First-principles data

PBE+D3(BJ) gives ReVS2Se2 (P3m1) (at 1.5 GPa) a unit cell dimension a of 3.176 Å, a c of 11.70 Å, a calculated density of 7.463 g/cm^3, a mean nearest-neighbour distance of 2.399 Å and an average Re-site bond length (6 nearest neighbors) of 2.458 Å.
DFT-LDA predicts that a 2D slab of ZrTe₂ (+3% in-plane biaxial strain) has a lowest ω_opt(Γ) (< 0 if imaginary) of 101.0 cm-1.
AM05 predicts that BaB₆ (Pm3̄m, cubic) (+3% biaxial (111) strain at constant perpendicular cell length) (remark: without LO-TO splitting) has a highest optical phonon frequency at Γ of 1044 cm-1.
r2SCAN+D3(BJ) gives ordered AlP₀.₇₅As₀.₂₅ (R3m, rhombohedral) a directionally averaged hole effective mass (harmonic mean) of 0.365 m_e.
MACE-MPA-0 (machine-learned potential) predicts that AlRu₃ (Fm3̄m, cubic) (in the unit cell of Cu₃Al) (remark: without LO-TO splitting) has a highest optical phonon frequency at Γ of 353 cm-1.
DFT-LDA predicts that TaWS4 (P-6m2) has a lowest ω_opt(Γ) (< 0 if imaginary) of 31.62 cm-1.
GGA-PBE gives HfFe₂Si₂ (Pbcm, orthorhombic) (-4.5% biaxial strain parallel to (100)) a maximum first-shell Hf–neighbour separation r_max of 3.256 Å and an out-of-plane strain normal to (100) of 3.271 %.
When unstrained BN (P63/mmc) is measured, the volume is 9.04 Å³/atom (diffraction). optB88-vdW gives h-BN (P63/mmc) (+1% biaxial strain in the (0001) plane) a V/N of 9.2 Å³/atom.
PET-OMat-S (machine-learned potential) predicts that Fe2OF3 (Cmcm) (+0.5% biaxial strain in the (001) plane) (remark: not the ground state) has a V/N of 12.2 Å³/atom.
Stillinger-Weber (force field) predicts that Hg3S2Se (Cm) has a G_Hill of 22.22 GPa, a modulus of elasticity (Hill average) of 59.59 GPa, a highest Γ-point phonon frequency of the simulation cell of 342.5 cm-1 and an energy difference ΔE with respect to the Imm2 ordered configuration of 1.473 meV atom⁻¹.
DFT-LDA gives PdTiGe (P6̄2m, hexagonal) a formation energy from the elements of -0.76 eV atom⁻¹.
HSEsol predicts that Bi₂Ag₃SbS₆ (P3̄m1, trigonal) (at 3 GPa) has a computed energy gap of 0.62 eV.
GGA-PBE gives layered perovskite RuSr₂O₄ (+1.6% biaxial (001) strain at constant perpendicular cell length) a net magnetic moment μ of 0.17 μB per atom.
revPBE predicts that ordered In₀.₅Al₀.₅N (P3m1, trigonal) has a formation energy from the elements of -0.52 eV atom⁻¹.
r2SCAN meta-GGA gives Sr2FeBiO6 (I4/mmm) a net magnetic moment μ of 0.00 μB per atom.
PET-OMat-S (machine-learned potential) gives Co₂ReCrP₂ (Pmn2₁, orthorhombic) a lowest ω_opt(Γ) (< 0 if imaginary) of 117.4 cm-1.
PBE+U predicts that CrCdCuF₆ (P3̄1c, trigonal) has a maximum local spin moment of 3.000 Bohr magnetons.
GGA-PBE gives Y₂Se₂Te (I4̄m2, tetragonal) a computed energy gap of 0.41 eV.
PBE+U predicts that Fe₂Na₂KF₇ (I4/mmm, tetragonal) has a net magnetic moment μ of 0.00 μB per atom.
vdW-DF gives ordered Cd₀.₂Zn₀.₈O (Cm, monoclinic) (remark: doubtful: it includes the strain energy of another functional's geometry) a formation energy from the elements of -1.49 eV atom⁻¹.
GGA-PBEsol gives In₂GeGa₂Te₅ (R3m, rhombohedral) (-1.5% biaxial strain parallel to (0001)) an out-of-plane strain normal to (0001) of 1.759 %.
DFT-LDA gives GeSb₂Se₄ (R3̄m, rhombohedral) (remark: doubtful: it includes the strain energy of another functional's geometry) a formation energy from the elements of -0.02 eV atom⁻¹.
rVV10 predicts that GaN (P-6m2) (remark: doubtful) has a lowest ω_opt(Γ) (< 0 if imaginary) of -53.42 cm-1.
GGA-PBE predicts that Li4AuF5 (R-3m) has a calculated density of 5.527 g/cm^3, a mean nearest-neighbour distance of 2.080 Å, a unit cell dimension a of 2.889 Å, a c of 39.88 Å and an average Au-site bond length (6 nearest neighbors) of 2.622 Å.